First-principles data

Crystal, Symmetry, Functional, Result, experiment
Na2CdS2, Ibam, HSE06, calculated minimum vertical gap between the valence and conduction bands 2.75 eV, -
Li3CoFe2O6, "C2/m, #12", HSE06, calculated minimum vertical gap between the valence and conduction bands 3.35 eV, -
ordered PbTe0.8Se0.2, "R-3m, #166", HSE06, calculated minimum vertical gap between the valence and conduction bands 1.01 eV; calculated electronic band gap Eg with SOC included 0.13 eV, -
BiZn8O5(BO3)2(OH)3, "C2, #5", r2SCANh, calculated minimum vertical gap between the valence and conduction bands 2.08 eV; calculated electronic band gap Eg with SOC included 1.91 eV; theoretical density 4.63 g/cm^3; energy relative to the most stable decomposition products 133 meV atom⁻¹, -
Li2SiF6, "P321, #150", HSE06, calculated minimum vertical gap between the valence and conduction bands 11.14 eV, -
GaAlAsP, "R3m, #160", r²SCAN, calculated minimum vertical gap between the valence and conduction bands 1.76 eV, -
BaSn2O3, "C2/c, #15", HSE06, calculated minimum vertical gap between the valence and conduction bands 2.20 eV, -
Na3POS3, "Cmc2_1, #36", HSE06, calculated minimum vertical gap between the valence and conduction bands 4.08 eV, -
Lu2MoO6, "C2/c, #15", HSE06, calculated minimum vertical gap between the valence and conduction bands 3.19 eV, -
scheelite-type NaReO4, -, HSE06, calculated minimum vertical gap between the valence and conduction bands 5.05 eV; calculated electronic band gap Eg with SOC included 5.00 eV, -
Na2MgGeTe4, "I-42m, #121", HSE06, calculated minimum vertical gap between the valence and conduction bands 0.95 eV; calculated electronic band gap Eg with SOC included 0.92 eV, -
SrSnO2, "Pmmn, #59", HSE06+D3, calculated minimum vertical gap between the valence and conduction bands 1.89 eV; calculated electronic band gap Eg with SOC included 1.78 eV; theoretical density 4.97 g/cm^3; energy relative to the most stable decomposition products 215 meV atom⁻¹, -
Hg2ZnTe3, "Cc, #9", HSE06, calculated minimum vertical gap between the valence and conduction bands 0.65 eV; calculated electronic band gap Eg with SOC included 0.36 eV, -
CaGe3Se4, Pm, r2SCAN+rVV10, calculated minimum vertical gap between the valence and conduction bands 0.72 eV, -
Ca3SnSe4, "R-3m, #166", HSE06, calculated minimum vertical gap between the valence and conduction bands 2.06 eV; calculated electronic band gap Eg with SOC included 1.99 eV, -
Te4O9, "R-3, #148", HSE06, calculated minimum vertical gap between the valence and conduction bands 3.80 eV; calculated electronic band gap Eg with SOC included 3.60 eV, -
Hg2TeCl3, P21/c, HSE06, calculated minimum vertical gap between the valence and conduction bands 3.15 eV, -
La4ReSi5O18, "P1, #1", HSE06, calculated minimum vertical gap between the valence and conduction bands 2.85 eV, -
orthorhombic KSCN, -, HSE06, calculated minimum vertical gap between the valence and conduction bands 5.29 eV, -
wolframite-type MnMoO4, -, HSE06, calculated minimum vertical gap between the valence and conduction bands 2.24 eV; calculated electronic band gap Eg with SOC included 2.15 eV, -
AlN, "F-43m, #216", HSE06, calculated minimum vertical gap between the valence and conduction bands 5.59 eV, "AlN (F-43m): smallest direct gap 5.93 eV (film, spectroscopic ellipsometry)"
BaAl2Si2O8, "C2/c, #15", HSE06, calculated minimum vertical gap between the valence and conduction bands 6.67 eV, -
GaSiO3, "P-31m, #162", HSE06, calculated minimum vertical gap between the valence and conduction bands 5.44 eV; calculated electronic band gap Eg with SOC included 5.44 eV, -
MgGa2SiN4, "Pmn2_1, #31", HSE06, calculated minimum vertical gap between the valence and conduction bands 4.53 eV, -